Calculated properties

ordered W0.5Mo0.5Se2 (P-6m2) by HSE03 -> calculated band gap Eg 1.13 eV; vs experiment: W0.5Mo0.5Se2 (monolayer, P63/mmc): optical gap = 1.57 eV (monolayer, 300 K, photoluminescence)
ordered Sc0.75Ga0.25N (R-3m), at the lattice parameters of Sc3InN4 by HSEsol -> calculated band gap Eg 1.58 eV
wurtzite indium phosphide, uniaxially strained by +2% along [0001], zero transverse strain by GW (G₀W₀@PBE) -> calculated band gap Eg 0.92 eV; vs experiment: InP (P63mc): band gap = 1.42 eV (nanostructure, 300 K, photoluminescence)
rutile tin dioxide, applied [001]–[100] shear of +3.6% by HSE06@PBE -> calculated band gap Eg 2.71 eV; vs experiment: unstrained SnO2 (P42/mnm): band gap = 3.6 eV (bulk)
WSSe, isolated sheet by HSE06@PBE -> calculated band gap Eg 2.24 eV
β-Fe2PO5 by PBE -> calculated band gap Eg 0.00 eV
ordered AlSb0.25As0.75 (P-43m), uniaxial [001] strain of -1.5% by PBEsol -> calculated band gap Eg 0.65 eV
Ta4Si3Ge (Cmmm) by PBE -> calculated band gap Eg 0.00 eV
SrZn2Ga2 (P4/nmm) by PBEsol -> calculated band gap Eg 0.00 eV
HfRuCoNi (F-43m) by r2SCAN -> calculated band gap Eg 0.00 eV
InGaN2 (P3m1), +2.4% uniaxial strain along [0001], other dimensions held by HSE06@PBE -> calculated band gap Eg 1.14 eV; vs experiment: In0.5Ga0.5N (alloy, wurtzite, P63mc): band gap = 1.75 eV (film, 295 K, optical absorption)
SnSi2CGe2 (P3m1), at 15 GPa by rSCAN -> calculated band gap Eg 0.00 eV
Ge2ZrSnO6 (R3m), +2% (10-10) biaxial strain by LDA -> calculated band gap Eg 2.21 eV
potassium hexachlorotungstate(IV) (Fm-3m), pressure: 1 GPa by WC -> calculated band gap Eg 0.00 eV
Ti3Nb (Amm2) by PBE -> calculated band gap Eg 0.00 eV; vs experiment: Ti3Nb (phase not stated): band gap = 0 eV (a metal, no gap)
wurtzite Si0.5Ge0.5, pressure: 4 GPa by GFN1-xTB (tight binding) -> calculated band gap Eg 0.39 eV; vs experiment: Si0.5Ge0.5 (alloy, amorphous): optical gap = 1.45 eV (film, hydrogenated a-Si,Ge:H, about 50 at.% Ge, glow discharge, Tauc plot)
ordered Ge0.5Si0.5O2 (Cmmm), at the lattice parameters of SnSiO4 by r2SCAN -> calculated band gap Eg 1.75 eV
ordered AlP0.5As0.5 (P3m1), uniaxially strained by -3% along [0001], zero transverse strain by PBEsol -> calculated band gap Eg 1.48 eV
Sn4S2Se3Te3 (P3m1), on the lattice of Pt4S2Se3Te3 by vdW-DF-cx -> calculated band gap Eg 0.00 eV
SnMgO2 (P4mm), pressure: 4 GPa by PBE+D3 -> calculated band gap Eg 0.88 eV
MoCSi (I4mm), +2% biaxial strain in the (001) plane by rSCAN -> calculated band gap Eg 0.00 eV
Ba3AsPO8 (R3m), uniaxial [0001] strain of +3% by PBEsol+D3 -> calculated band gap Eg 4.23 eV
GeBi2Te4 (R3m), at the lattice parameters of GeIn2Te4 by LDA (remark: doubtful: the gap is so narrow that the bands may be crossed or inverted) -> calculated band gap Eg 0.06 eV; vs experiment: unstrained GeBi2Te4 (alloy, R-3m): band gap = 0.18 eV (10 K, photon-energy-dependent ARPES)
TiSn2PtSe8 (C2/m) by HSE06 -> calculated band gap Eg 0.56 eV